DFT results

[HSE06+D3] cubic magnesium telluride [F-43m]: calculated band gap = 3.34 eV; vs measured: band gap = 3.6 eV
[PBEsol+SOC] cubic MnRuFeAl [F-43m] (remark: not the ground state): density of states within about 0.2 eV of the Fermi level = 0.326 states/eV per atom, largest spin moment on one atom = 2.370 μB, largest orbital moment on one atom, in size = 0.015 μB
[MACE-MPA-0 (machine-learned potential)] tetragonal NaAgGa2Se4 [I-42m]: volume = 26.6 Å³ per atom
[DFT-HSE06] tetragonal TaTi2Mo13 [P4/mmm] (remark: doubtful): density of states within about 0.4 eV of the Fermi level = 0.457 states/eV per atom
[DFT-HSE06] monoclinic Cd3Pb5O8 [Cm]: formation energy = -0.97 eV per atom
[r²SCAN+D3(BJ)] 1T-titanium diselenide, +1.5% uniaxial deformation along [1-100]: reflectance at 589 nm = 40.32 %, refractive index at 589 nm = 2.085, extinction coefficient at 589 nm = 2.111, refractive index at 193 nm = 1.022, extinction coefficient at 193 nm = 1.626; vs measured: unstrained TiSe2 (P-3m1): refractive index = 5.92
[DFT-r2SCAN] trigonal In2AlN2As [P3m1], under biaxial strain of -1% in the (0001) plane: volume = 17.3 Å³ per atom
[DFT-r2SCAN] orthorhombic TaCoIr [Pmmm]: formation energy = -0.40 eV per atom